First-principles data

| Formula | Symmetry | Case | Method | Remark | Result | measured |
|---|---|---|---|---|---|---|
| HfGe2Si3N8 | Pm | +1.6% biaxial strain in the (100) plane | PBEsol | - | total energy per atom referenced to zero strain 5.329 meV/atom; avg. in-plane stress (+ = tension) 4.283 GPa | - |
| rhombohedral BaTiO3 | - | +1.5% biaxial strain in the (0001) plane | PBEsol | without LO-TO splitting | highest Γ-point phonon frequency 511 cm⁻¹ | unstrained BaTiO3 (R3m): highest zone-centre phonon 522 cm⁻¹ (single crystal, Raman scattering) |
| CuAu-type LiBi | - | +0.8% uniaxial strain along [100] | MACE-MPA-0 (machine-learned potential) | - | volume 24.2 A^3/atom | - |
| γ-CuI | - | at 8 GPa | GW (G0W0 from PBE) | - | computed direct band gap 2.105 eV | CuI (F-43m) at ambient pressure: band gap 2.95 eV (298 K) |
| MgZnTe2 | #156 | -2.4% biaxial strain in the (0001) plane | LDA | - | direction-averaged hole mass mh (harmonic mean) 0.307 mₑ; total energy per atom referenced to zero strain 9.173 meV/atom; avg. in-plane stress (+ = tension) -2.081 GPa | - |
| MgI2 | - | nanosheet | PBEsol | - | ionization energy 6.38 eV | - |
| TiNi | P4/nmm | at 7.5 GPa | r²SCAN | - | N(E) within ~0.2 eV of EF 1.045 states/eV per atom; average Fermi velocity 2.451 10⁵ m/s | - |
| ZrTi2SSe5 | P3m1 | - | PBE+D3(BJ) | - | formation enthalpy -1.24 eV per atom | - |